{"formula": "GaB3N2As2", "sg": "Pmm2, #25", "xc": "rVV10", "mean atomic volume [A^3/atom]": 15}
{"formula": "SbTiO3", "sg": "R3m, #160", "xc": "PBEsol", "heat of formation [eV/atom]": -2.1}
{"formula": "ordered Cd0.5Zn0.5SnO2", "sg": "P4mm, #99", "xc": "HSE06@PBE", "theoretical band gap Eg [eV]": 1.5}
{"formula": "NiAl2B6", "sg": "C2/m, #12", "xc": "MACE-MPA-0 (machine-learned potential)", "remark": "without LO-TO splitting", "highest optical phonon frequency at Γ [1/cm]": 704}
{"formula": "Bi3SbSe3Te3", "sg": "Cm, #8", "case": "+2% biaxial strain in the (001) plane", "xc": "LDA", "mean atomic volume [A^3/atom]": 30}
{"formula": "Mo3SnS8", "sg": "Imm2, #44", "case": "+0.75% biaxial strain in the (010) plane", "xc": "GFN1-xTB (tight binding)", "theoretical band gap Eg [eV]": 0.0}
{"formula": "NbVNi", "sg": "Amm2, #38", "xc": "PBE", "unit-cell edge length a [Å]": 8.110, "b lattice parameter [Å]": 4.911, "c-axis lattice parameter [Å]": 8.498}
{"formula": "ordered Ba0.5Sr0.5RuO3", "sg": "Amm2, #38", "xc": "MACE-MPA-0 (machine-learned potential)", "heat of formation [eV/atom]": -1.8}
{"formula": "HfSi", "sg": "Cmmm", "xc": "PBEsol", "mean atomic volume [A^3/atom]": 17, "measured": "HfSi (Pnma): volume = 16.97 Å³/atom (diffraction)"}
{"formula": "Co4GaGe3", "sg": "R3, #146", "case": "-2% biaxial strain in the (11-20) plane", "xc": "PBEsol", "magnetic moment per atom [Bohr magnetons per atom]": 0.1}
{"formula": "GeSb2S2Te2", "case": "sheet", "xc": "rVV10", "remark": "doubtful", "electron affinity χ [eV]": 5.6}
{"formula": "BaSrZrTiO6", "sg": "Pmm2", "case": "-0.75% uniaxial strain along [001]", "xc": "MACE-MPA-0 (machine-learned potential)", "mean atomic volume [A^3/atom]": 14}
{"formula": "ordered GaSe0.75S0.25", "sg": "P3m1, #156", "case": "-4.5% biaxial strain in the (0001) plane, other dimensions held", "xc": "r²SCAN+D3(BJ)", "mean nearest-neighbor separation [Å]": 2.376, "smallest first-neighbour distance of selenium [Å]": 2.396, "maximum first-shell bond length around selenium [Å]": 2.397}
{"formula": "ordered LiTa0.5Nb0.5O3", "sg": "R-3, #148", "case": "+3% biaxial strain in the (0001) plane", "xc": "PBE", "harmonic mean of the directional hole effective masses [m_0]": 1.894}
{"formula": "SnZnO2", "sg": "P4mm, #99", "case": "at 3 GPa", "xc": "GLLB-SC", "electron effective mass [m_0]": 0.48}
{"formula": "SnSi5", "sg": "P3m1, #156", "case": "on the lattice of GeSi5", "xc": "GFN1-xTB (tight binding)", "elastic modulus C44 [GPa]": 25.67, "Poisson's ratio (Voigt–Reuss–Hill average)": 0.353, "longitudinal wave velocity of the polycrystalline aggregate [km s⁻¹]": 6.688, "speed of sound (shear waves, polycrystal) [km s⁻¹]": 3.190, "Debye temperature (elastic) [K]": 379.3}